DFT results

Calculations on Na$_{2}$LiGaAs$_{2}$ (Cmce) with BLYP+D3 (remark: doubtful: it includes the strain energy of another functional's geometry) yield a ΔE$_{f}$ of -0.74 eV/atom.
Calculations on the ordered Sn$_{0.5}$Ge$_{0.5}$ (010) surface (Imm2) (film thickness: 19.7 Å, termination: H) with PBEsol (remark: doubtful) yield a WF of 4.20 eV.
Calculations on GeO$_{2}$ (P6$_{4}$22) with SevenNet-l3i5 (machine-learned potential) yield a volume of 16.8 Å^3/atom. As measured, GeO2 (P42/mnm) has a volume of 9.26 Å³/atom (diffraction).
Calculations on the LaYSc$_{2}$O$_{6}$ (010) surface (Cm) (thickness t = 5.1 Å) with LDA yield a surface energy σ of 1.51 J/m².